Ag7Cu3 in P4/mmm | DFT (r2SCAN) | lattice parameter along the a axis 2.910 Å | length of lattice vector c 18.37 Å | D_calc 10.10 g/cc | mean nearest-neighbour distance 2.722 Å | shortest nearest-neighbor distance 2.461 Å
monoclinic Ga10RhIr3Ba2 in Cm | DFT-PBEsol | volume 19.3 Å^3/atom
MgLa2Y in P4mm, (110) surface, 10.4 Å film | MS-B86bl (remark: doubtful: it includes the strain energy of another functional's geometry) | γ_surf 0.80 J m-2
triclinic FeCuBr2I2 in P1, sulfur incorporated on the iodine sublattice (S_I) (site 1 of 2), substituted fraction x = 1/8 | r2SCAN+rVV10 (remark: doubtful: the run may have ended in a false, metastable or unconverged electronic or spin state) | computed width of the largest electronic gap close to E_F 0.644 eV | computed energy gap between occupied and unoccupied states 0.170 eV
MgGaAlSe3Te in P1 | rev-vdW-DF2 (remark: doubtful) | directionally averaged hole effective mass (harmonic mean) 0.422 m_0
MgSc4Al5 in P4/mmm, (110) surface, 6.7 Å film | DFT (r2SCAN) | work function Φ 3.93 eV
triclinic niobium pentoxide in P-1, gallium incorporated on the niobium sublattice (Ga_Nb), substituted fraction x = 1/8 | r2SCAN+D3(BJ) | total magnetic moment per cell 2 Bohr magnetons | largest atomic spin magnetic moment 0.992 Bohr magnetons
Sc2HfIn3 in P4/mmm, (101) surface, 9.2 Å film | hybrid DFT (HSE06) (remark: doubtful: it includes the strain energy of another functional's geometry) | γ_surf 1.34 J m-2
tetragonal Co2YSi2 in I4/mmm, neutral antisite cobalt on the silicon sublattice (Co_Si), supercell size: 25 atoms | hybrid DFT (HSE06) | electronic DOS in a window of about ±0.4 eV centered on the Fermi energy 0.302 states/eV per atom
La3MnGa3Ge2 in P-62m, (10-10) surface, 18.7 Å film | hybrid DFT (HSE06) (remark: not the ground state; doubtful: it includes the strain energy of another functional's geometry) | γ_surf 1.04 J m-2
LiBaInCl6 in P312, (11-20) surface, 9.9 Å film | hybrid DFT (HSE06) | computed bandgap 4.60 eV
trigonal AlIn3N3P(11-20) surface in P3m1, film thickness 7.1 Å | vdW-DF2 | CBM depth below vacuum 4.57 eV
hexagonal Hf2As in P-62m | PET-OMAD-S (machine-learned potential) | volume 18.7 Å^3/atom
hexagonal Zn5Au in P-62m | PBEsol+D3(BJ) | electronic DOS in a window of about ±0.4 eV centered on the Fermi energy 0.168 states/eV per atom
rhombohedral InAgSeTe(11-20) surface in R3m, film thickness 4.4 Å | BEEF-vdW | computed bandgap 1.70 eV
tetragonal AlGa2(0 0 1) surface in P4/mmm, film thickness 6.1 Å | DFT-PBEsol | electronic DOS in a window of about ±0.2 eV centered on the Fermi energy 0.427 states/eV per atom
trigonal InNa3Cl6, tellurium incorporated on the chlorine sublattice (Te_Cl), substituted fraction x = 1/24 | DFT-PBEsol | substitution energy 3.22 eV
wurtzite-derived beryllium silicon nitride, indium incorporated on the silicon sublattice (In_Si), substituted fraction x = 1/8 | optB88-vdW | total magnetic moment per cell 0.954 Bohr magnetons | largest atomic spin magnetic moment 0.170 Bohr magnetons
tetragonal TaSc8(0 0 1) surface in I4/mmm, film thickness 9.0 Å | HSE03 | work function Φ 3.15 eV
Sn2RuLa5, (010) film, about 12 Å thick, orientation given in the ordered crystal's axes, with yttrium in place of the outermost lanthanum | DFT-PBEsol | electronic DOS in a window of about ±0.2 eV centered on the Fermi energy 1.003 states/eV per atom
monoclinic Al2GaIn3As6 in Pm | DFT (LDA) | computed energy gap between occupied and unoccupied states 0.164 eV
triclinic Ni4Co5Rh in P1 | DFT (r2SCAN) | electronic DOS in a window of about ±0.4 eV centered on the Fermi energy 0.972 states/eV per atom | spin polarization ratio near the Fermi energy -70.08 % | largest atomic spin magnetic moment 2.009 Bohr magnetons
cubic AlNiRh2 in Fm-3m, gold incorporated on the nickel sublattice (Au_Ni), substituted fraction x = 1/8 | DFT-PBEsol | lattice parameter along the a axis 5.917 Å | average distance from the dopant site to its 8 nearest neighbors 2.662 Å | change in cell volume per atom 1.831 %
orthorhombic V4Hf4Si3Ge in Amm2 | MACE-MPA-0 (machine-learned potential) | volume 16.1 Å^3/atom
hexagonal V4N2PAs in P-6m2 | DFT-PBEsol | volume 11.0 Å^3/atom
tetragonal InCrHf2(1 1 0) surface in P4/mmm, film thickness 9.2 Å | hybrid DFT (HSE06) (remark: doubtful: the cells may be in different spin or electronic states, so their differences needn't come from the stated change) | work function Φ 4.55 eV
tetragonal Cu4Ni4Pd(1 0 0) surface in I4/mmm, film thickness 7.6 Å | r2SCAN+rVV10 | γ_surf 2.25 J m-2
scheelite-type erbium orthovanadate | HISS | magnetization M 0.50 μB per atom
trigonal strontium zinc oxide in P3121 | DFT-PBEsol | volume 15.0 Å^3/atom [experiment: SrZnO2 (Pnma): volume = 13.90 Å³/atom (diffraction)]
tetragonal Ru2MoSi(1 1 0) surface in P4/mmm, film thickness 6.0 Å | r2SCAN+SOC | electronic DOS in a window of about ±0.2 eV centered on the Fermi energy 0.773 states/eV per atom
monoclinic SnLi2S3 in C2/c, neutral antisite tin on the sulfur sublattice (Sn_S) (site 2 of 3), 24-atom host supercell, chemical potentials taken from the elemental phases | DFT (r2SCAN) | defect formation enthalpy ΔH_f 2.57 eV
monoclinic MnMgF4 in P21/c | DFT (LDA) | largest atomic spin magnetic moment 4.848 Bohr magnetons